Computed values

the cadmium manganese selenide CdMn3Se4 (P3m1) (+2.4% biaxial strain in the (0001) plane, other dimensions held) was studied in DFT-r2SCAN, where its calculated VBM–CBM gap equals 0.83 eV. Within PBEsol+D3(BJ), Ga3AlO6 (Cm) is found to have a directionally averaged hole effective mass (harmonic mean) of 3.189 m0. A two-dimensional crystal of SnSiSSe3 (on the lattice of SnGeSSe3) was studied in revPBE (remark: doubtful), where its E_vac − E_CBM equals 5.66 eV. HfPtSe2Te2 (P2/m) was studied in PBE+D3(BJ), where its formation energy from the elements equals -0.63 eV per atom. Within PET-OMAD-S (machine-learned potential), ordered AlP0.5As0.5 (P-4m2) is found to have a cell volume per atom of 21.6 A^3/atom. Within DFT-r2SCAN, Pb2Cd2SeTe3 (Pmmm) (remark: doubtful) is found to have a density of states N(E) averaged over approximately EF ± 0.2 eV of 0.159 states/eV per atom. Within DFT-PBEsol, MgCd2Hg3Se6 (P3m1) (+3% uniaxial strain along [1-100]) is found to have a mean transverse normal strain of -1.112 %. Within PBEsol+U, the strontium manganese fluoride SrMnF4 (I4/mcm) (on the lattice of CaMnF4) is found to have a magnetic moment per atom of 0.83 μB per atom. the titanium vanadium silicide TiVSi4 (F222) (+2% biaxial strain in the (100) plane, other dimensions held) was studied in DFT-r2SCAN, where its density of states N(E) averaged over approximately EF ± 0.2 eV equals 0.346 states/eV per atom, its strain energy equals 13.51 meV per atom and its direction-averaged in-plane stress σip (positive for tension) equals 7.798 GPa. CoTiF6 (Fm-3m) (-4.5% biaxial strain in the (001) plane, other dimensions held) was studied in DFT-r2SCAN (remark: not the ground state; doubtful: the cells may be in different spin or electronic states, so their differences needn't come from the stated change), where its strain energy equals 15.15 meV per atom. Within DFT-PBEsol, CuAu-type In0.5Ga0.5P is found to have a C33 of 112.2 GPa, a C44 of 52.43 GPa, a Voigt-Reuss-Hill Poisson ratio ν_VRH of 0.272, a hardness (Vickers, empirical estimate) of 6.103 GPa, a polycrystalline P-wave velocity of 5.339 km/s and a polycrystalline transverse sound velocity of 2.987 km/s. Within DFT-HSE06, a two-dimensional crystal of ordered WSe1.5Te0.5 (+1% biaxial strain in its plane) (remark: doubtful) is found to have an ionization energy of 5.60 eV. Pd2CdAl3 (Fmm2) was studied in DFT-PBEsol, where its formation energy from the elements equals -0.46 eV per atom. the lithium bismuth fluoride Li2BiF5 (I4/m) was studied in DFT-PBE (remark: doubtful: the cell may not be fully relaxed), where its calculated lowest direct band-gap energy E_dir equals 4.112 eV. Within MACE-MPA-0 (machine-learned potential), the sodium silver oxide Na3AgO (Pm-3m) (-0.8% biaxial strain in the (001) plane) is found to have a strain energy of 0.535 meV per atom and a direction-averaged in-plane stress σip (positive for tension) of -0.517 GPa. Within DFT-PBEsol, the lead antimonide PbSb (P-6m2) (on the lattice of PbBi) is found to have a density of states N(E) averaged over approximately EF ± 0.2 eV of 0.591 states/eV per atom and an avg. Fermi velocity vF of 10.64 10⁵ m/s. Measurements on MnCoP (Pnma) find a = 5.96, b = 3.49, c = 6.717 Å (diffraction, on the paper's own axes). the manganese cobalt phosphide MnCoP (Pnma) was studied in DFT-PBE, where its unit-cell parameter a equals 5.879 Å, its b-axis length equals 3.448 Å, its cell parameter along the c axis equals 6.671 Å, its ρ_calc equals 7.115 g/cm3, its mean nearest-neighbour distance equals 2.258 Å and its shortest center-to-vertex distance in the P coordination polyhedron equals 2.184 Å. Within DFT-r2SCAN, ordered ZrGe0.75Sn0.25 (P3m1) (+1.2% biaxial strain in the (0001) plane) is found to have a density of states N(E) averaged over approximately EF ± 0.2 eV of 0.571 states/eV per atom. cubic CsPbBr3 (Pm-3m) (+0.8% uniaxial strain along [111]) was studied in DFT-r2SCAN, where its CBM effective mass equals 0.23 m0. Within DFT-PBEsol, the lanthanum tantalum iron silicide LaTaFe4Si4 (C2/m) (remark: doubtful: it includes the strain energy of another functional's geometry) is found to have a formation energy from the elements of -0.48 eV per atom. Cd5Zn2SSe6 (R3m) (+4.5% biaxial strain in the (10-10) plane) was studied in Stillinger-Weber (force field), where its strain energy equals 34.62 meV per atom and its direction-averaged in-plane stress σip (positive for tension) equals 4.633 GPa. Within DFT-r2SCAN, the manganese oxide Mn5O8 (C2/m) is found to have a magnetic moment per atom of 0.08 μB per atom. Within DFT-PBE, rutile HfO2 (remark: doubtful: it includes the strain energy of another functional's geometry) is found to have a relative energy vs. the Pca21 polymorph of -5.05 meV per atom. When SiC (cubic, beta, F-43m) is measured, the formation enthalpy is -65.3 kJ/mol (298.15 K). Within DFT-PBEsol, SiC (I-4m2) is found to have a formation energy from the elements of 0.39 eV per atom. Within revTPSS, Pb3HfTi2O9 (Pmm2) (remark: doubtful) is found to have a directionally averaged hole effective mass (harmonic mean) of 0.534 m0. TaTiPd2Si4 (Pm) (at 10 GPa) was studied in DFT-PBE, where its unit-cell parameter a equals 4.698 Å, its b-axis length equals 3.702 Å, its cell parameter along the c axis equals 6.586 Å, its ρ_calc equals 8.033 g/cm3, its mean nearest-neighbour distance equals 2.456 Å and its shortest center-to-vertex distance in the Pd coordination polyhedron equals 2.444 Å. In the lab, unstrained TiO2 (anatase, I41/amd) shows an electron mass of 1 m_e (single crystal). Within DFT-PBE, the titanium oxide TiO2 (Pnma) (-1.5% biaxial strain in the (001) plane) is found to have a CBM effective mass of 1.91 m0. Cd3S2Se (P31m) was studied in PET-OMat-S (machine-learned potential), where its formation energy from the elements equals -0.64 eV per atom. Within PET-OMAD-S+D3(BJ) (machine-learned potential), Ga2Al2P3As (Amm2) is found to have a formation energy from the elements of -0.40 eV per atom. Experimentally, MgSiP2 (I-42d) has a volume of 20.65 Å³/atom (diffraction). Within DFT (LDA), MgSiP2 (Pna21) is found to have a cell volume per atom of 20.5 A^3/atom. Nb2CuAl (Pmmm) (+0.5% biaxial strain in the (001) plane) was studied in BLYP, where its density of states N(E) averaged over approximately EF ± 0.2 eV equals 0.711 states/eV per atom. Within PET-MAD-S 1.6 (machine-learned potential), ordered Ga0.2Al0.8Sb (Imm2) (-1% uniaxial strain along [010]) is found to have a cell volume per atom of 29.3 A^3/atom.